vdW-DF3-opt2 predicts that TaGe2 (space group P4/nmm) has a formation energy of -0.15 eV/atom.

PET-MAD-S 1.6 (machine-learned potential) gives CaHfIrAl (space group F-43m) a longitudinal speed of sound in a polycrystal of 4.226 km/s, a transverse speed of sound in a polycrystal of 2.219 km/s and an elastic Debye temperature of 282.7 K.

r2SCAN+D3(BJ) gives Cs2NaAsBrCl5 (space group I4mm) (remark: doubtful: it includes the strain energy of another functional's geometry) an energy of mixing from Cs2NaAsBr6 and Cs2NaAsCl6 in the Fm-3m structure of 3.296 meV/atom.

DFT-HSE06 gives N₃Y₂Zr (space group P-3m1, No. 164) (external pressure of 4 GPa) a calculated band gap of 0.00 eV.

DFT-PBEsol predicts that LaAuAl3 (space group I4mm) has a formation energy of -0.67 eV/atom.

Experiment gives unstrained PtS (P42/mmc) a volume of 18.36 Å³/atom (diffraction). GFN1-xTB (tight binding) gives PtS (space group P4₂/m, No. 84) (ε_biax = -0.75% in the (001) plane) a volume of 17.7 Å³/atom.

DFT-PBEsol gives BaPtZn (space group P63/mmc) (+2% uniaxial strain along [11-20], other dimensions held) a calculated band gap of 0.00 eV.

DFT-HSE06 gives L12-ordered Fe₃Pt (under biaxial strain of +3% in the (111) plane, other dimensions fixed) (remark: doubtful: the cells may be in different spin or electronic states, so their differences needn't come from the stated change) an energy relative to the unstrained cell of -56.02 meV/atom and a mean in-plane stress, positive in tension of 3.434 GPa.